DFT results

Within HSEsol, anatase titanium dioxide is found to have a calculated direct band gap of 3.869 eV. Experimentally, it has a smallest direct gap of 3.5 eV (anatase). Within GW (G₀W₀@PBEsol), Al2GaInSe6 (space group R3) (uniaxial strain ε = +2% along [11-20]) (remark: doubtful: the step to a band edge, which was taken from another method's bands, may not hold here) is found to have a calculated direct band gap of 0.899 eV. Within PBE, ordered Zr0.75Hf0.25O2 (space group P-4m2) is found to have a calculated direct band gap of 4.224 eV. SiC3 (space group P-4m2) (+4.5% biaxial strain in the (001) plane, other dimensions held) was studied in GW (G₀W₀@PBE), where its calculated direct band gap equals 2.648 eV. BiTlCs2Cl6 (space group Fm-3m) was studied in HSE06@PBE, where its calculated direct band gap equals 2.821 eV. Sn2ScKO6 (space group Amm2) was studied in LDA, where its calculated direct band gap equals 1.538 eV. WN2 (space group Fd-3m) (+3% uniaxial strain along [001]) was studied in GW (G₀W₀@PBE), where its calculated direct band gap equals 0.776 eV. Within PBEsol, scheelite-type NaO4I is found to have a calculated direct band gap of 1.850 eV. ordered Bi2S1.5Te1.5 (space group R3m) ((0001) plane strained biaxially by +0.5%) was studied in PBE0, where its calculated direct band gap equals 1.131 eV. Measurements on unstrained Bi2S1.5Te1.5 (alloy, R-3m) find a band gap of 0.2 eV (ARPES at 10-80 K). ordered Sn0.5Si0.5O2 (space group Pmn2_1) (+1.5% biaxial strain in (100), no Poisson relaxation) was studied in GLLB-SC, where its calculated direct band gap equals 3.877 eV. Within HSE06@PBE, AlGaIn2O6 (space group R3) ((0001) plane strained biaxially by +1.2%) is found to have a calculated direct band gap of 3.809 eV. rhombohedral perovskite cesium germanium chloride (uniaxial strain ε = -0.75% along [1-100]) was studied in rSCAN, where its calculated direct band gap equals 2.151 eV. Within HSE06@PBE, HgNBr (space group P2_1/c) (4 GPa) is found to have a calculated direct band gap of 1.685 eV. W3MoO12 (space group Pmm2) (+2.4% uniaxial strain along [010], other dimensions held) was studied in PBE, where its calculated direct band gap equals 0.334 eV. Within HSE06@PBE, SiC (space group P63mc) is found to have a calculated direct band gap of 4.135 eV. Experimentally, SiC (3C, F-43m) has a smallest direct gap of 6.0 eV (298 K). Within HSE06@PBE, Mg3SeTe2 (space group P3m1) ((0001) plane strained biaxially by +0.5%) is found to have a calculated direct band gap of 2.678 eV. Ga2ScYO6 (space group P-3m1) ((10-10) plane strained biaxially by +3%) was studied in WC, where its calculated direct band gap equals 2.573 eV. BaSe (barium selenide) (space group Fm-3m) (keeping the PbSe lattice) was studied in HSE06@PBE, where its calculated direct band gap equals 2.377 eV. Experiment gives unstrained BaSe (phase not stated) a smallest direct gap of 3.66 eV (2 K, at X). Within GW (G₀W₀@PBEsol), GaAlN2 (space group R3m) (on the lattice of InAlN2) is found to have a calculated direct band gap of 2.361 eV. Ga2O3 (gallium oxide) (space group R-3) (uniaxial strain ε = -2.4% along [0001]) was studied in PBE0@PBE, where its calculated direct band gap equals 5.283 eV. Measurements on unstrained Ga2O3 (β, C2/m) find a smallest direct gap of 4.9 eV (ARPES). Within GLLB-SC, HfGe2SiO8 (space group Cmmm) (uniaxial strain ε = +3.6% along [010]) is found to have a calculated direct band gap of 4.464 eV. hexagonal GaInO3 (space group P63/mmc) was studied in PBE, where its calculated direct band gap equals 1.796 eV. In experiments on GaInO3 (β-Ga2O3 type, C2/m), the band gap is 3.3 eV (approximate). Within PBE, CdHfO3 (cadmium hafnate) (space group R32) is found to have a calculated direct band gap of 2.505 eV. Within PBE, ordered Hf0.5Ti0.5O2 (space group Pc) is found to have a calculated direct band gap of 2.516 eV. ordered Mo0.5W0.5Se2 (space group P-6m2) was studied in PBEsol, where its calculated direct band gap equals 1.300 eV. In experiments on Mo0.5W0.5Se2 (alloy, P63/mmc), the smallest direct gap is 1.6 eV (80 K, reflectance). TaNbO5 (space group Cm) (-1.5% biaxial strain in the (001) plane) was studied in HSE06@PBE, where its calculated direct band gap equals 4.951 eV. Within r2SCAN+rVV10, ordered Sn0.2Si0.8C (space group I-4m2) (+3% biaxial strain in (100), no Poisson relaxation) is found to have a calculated direct band gap of 1.392 eV. InGaS2 (space group P-3m1) was studied in PBE+D3, where its calculated direct band gap equals 0.907 eV. Within LDA, Y4Sb2Se3 (space group P-43m) (keeping the Y4Sb2Te3 lattice) is found to have a calculated direct band gap of 0.209 eV. Within PBE+D3(BJ), ordered InSe0.5S0.5 (space group R3m) (+1.5% biaxial strain in (0001), no Poisson relaxation) is found to have a calculated direct band gap of 0.304 eV. Within optB88-vdW, SO6I2 (space group C2/c) (under +2.25% shear between [010] and [100]) is found to have a calculated direct band gap of 1.966 eV. Within GW (G₀W₀@PBE), LiZnP (lithium zinc phosphide) (space group F-43m) (uniaxial strain ε = +1.5% along [110]) is found to have a calculated direct band gap of 2.335 eV.